rock-salt BaTe(110) (space group Fm-3m), t_film = 7.5 Å | DFT-PBE | calculated E_gap: 0.90 eV
orthorhombic Rb2Pd3Se4(010) (space group Fddd), t_film = 11.1 Å | DFT-r2SCAN | calculated E_gap: 0.00 eV
tetragonal K4IBr2Cl (space group I4/mmm) | GW (G0W0@PBE) | calculated E_gap: 6.24 eV
tetragonal ordered InP0.75Sb0.25 (space group I-42m) | DFT-HSE06 | calculated E_gap: 0.99 eV
orthorhombic ordered Ta0.5Nb0.5N (space group Amm2) | DFT-HSE06 | calculated E_gap: 0.00 eV
zinc-blende BP(110) (space group F-43m), t_film = 6.4 Å | DFT-PBEsol | calculated E_gap: 0.53 eV; vs experimental value: bulk BP (zinc blende, F-43m): band gap = 2.0 eV
GaAlN2, (11-20) film, about 8 Å thick | HSE06@PBE | calculated E_gap: 3.43 eV
Ta2NbN3 (space group P-62c), (10-10) surface, 9.0 Å film | DFT-r2SCAN | calculated E_gap: 0.00 eV
HfZrO4 (space group P21/m), (010) surface, 3.6 Å film | HSE06@PBE | calculated E_gap: 5.58 eV
KHg2, film with its surfaces parallel to the (110) planes, film thickness ~11 Å | DFT-PBEsol | calculated E_gap: 0.00 eV
trigonal Al2Cu(10-10) (space group P-3m1), t_film = 7.5 Å | DFT-PBEsol | calculated E_gap: 0.00 eV; vs experimental value: bulk Al2Cu (Al2Cu type, I4/mcm): band gap = 0 eV (a metal, no gap)
trigonal NbMoN2 (space group P3m1) | DFT-PBE | calculated E_gap: 0.00 eV
orthorhombic CaSeO3 (space group Pnma) | HSE06@PBE | calculated E_gap: 5.61 eV
rhombohedral PbSnSeTe(11-20) (space group R3m), t_film = 4.4 Å | SCAN | calculated E_gap: 1.22 eV
rhombohedral Hf3W3BiSb (space group R3) | TPSS | calculated E_gap: 0.00 eV
HfSnZr2O8, freestanding sheet | WC | calculated E_gap: 2.71 eV
KLiAg6Se4 (space group Cm) | DFT-PBE | calculated E_gap: 0.00 eV
CoFe3 (space group P4/mmm), (110) surface, 5.9 Å film | DFT-PBEsol | calculated E_gap: 0.00 eV
orthorhombic Li2SeO4 (space group Cmcm) | DFT-r2SCAN | calculated E_gap: 4.37 eV
BaCo2As2 (space group I4/mmm) | DFT-PBE | calculated E_gap: 0.00 eV; vs experimental value: band gap = 0 eV (a metal, no gap)
rhombohedral GaAlO3 (space group R-3) | PBE0@PBE | calculated E_gap: 6.28 eV; vs experimental value: GaAlO3 (alloy, R-3c): band gap = 6.45 eV (film, XPS energy-loss onset)
trigonal CoIr2 (space group P-3m1) | WC | calculated E_gap: 0.00 eV
LiNbS3 (space group R3c), (11-20) surface, 6.3 Å film | DFT-PBE | calculated E_gap: 1.15 eV
L12 ZrIr3(111) (space group Pm-3m), t_film = 9.2 Å | DFT-r2SCAN | calculated E_gap: 0.00 eV
rhombohedral ordered InP0.5Sb0.5 (space group R3m) | PBE+D3 | calculated E_gap: 0.00 eV
trigonal In2AlSb3(11-20) (space group P3m1), t_film = 4.5 Å | HSE06@PBE | calculated E_gap: 1.71 eV
corundum-type Ga2O3 | HSE06@PBE | calculated E_gap: 3.98 eV; vs experimental value: band gap = 5.1 eV (α, corundum)
tetragonal K2MgCl4(100) (space group I4/mmm), t_film = 7.4 Å | HSE06@PBE | calculated E_gap: 5.54 eV
orthorhombic AlOF (space group Pmmn), freestanding sheet, N = 2 layers | r2SCAN+D4 | calculated E_gap: 6.51 eV
orthorhombic FeW7Ni2 (space group Amm2) | DFT-PBEsol | calculated E_gap: 0.00 eV
orthorhombic GaAlAsP (space group Pmc21) | GW (G0W0@PBE) | calculated E_gap: 2.00 eV
tetragonal HfZrTiSiO8 (space group I-4m2) | HSE03 | calculated E_gap: 5.09 eV